With PBE, we obtain for baddeleyite-type HfO2 a calculated E_gap of 3.98 eV. Experimentally, it has a band gap of 5.8 eV (monoclinic). With rev-vdW-DF2, we obtain for PdN6H12O4 (C2/m) (+1.2% biaxial strain in the (001) plane) a volume of 8.9 Å3/atom. With PET-OMAD-S (machine-learned potential), we obtain for KTaS3 (R3m) (remark: doubtful; without LO-TO splitting) a maximum zone-center phonon frequency (no LO-TO splitting) of 345 1/cm. With MACE-MPA-0+D3(BJ) (machine-learned potential), we obtain for YIn2AlN4 (I4/mmm) (at a pressure of 8 GPa) a volume of 11.8 Å3/atom. With HSE06, we obtain for rutile GeO2 a calculated E_gap of 3.54 eV. When GeO2 (P42/mnm) is measured, the band gap is 4.68 eV (rutile, 10 K, optical absorption). With MACE-MPA-0 (machine-learned potential), we obtain for a sheet of VSeTe a frequency of the lowest Γ-point optical mode (negative values denote imaginary frequencies) of 95.45 1/cm. With PBE0, we obtain for Al3PSb2 (Imm2) a calculated E_gap of 2.25 eV. Calculations on a sheet of NbSeTe (+1% in-plane biaxial strain) with r2SCAN yield a calculated E_gap of 0.00 eV. Calculations on CdGeSi2O7 (C2) with SevenNet-0 (machine-learned potential) yield a volume of 11.3 Å3/atom. Calculations on Mg7V (I4/mmm) (+2.4% biaxial strain in the (110) plane) with LDA yield a DOS within ~0.4 eV of EF of 0.521 states/eV per atom and a maximum atom-resolved spin moment of 3.347 μ_B. Calculations on ErMn6Al6 (Immm) with PBE yield a cell length a of 5.109 Å, a unit cell dimension b of 8.494 Å and a lattice parameter c of 8.658 Å. Calculations on InBN2 (P3m1) with MACE-MPA-0 (machine-learned potential) yield a formation enthalpy of 0.14 eV/atom.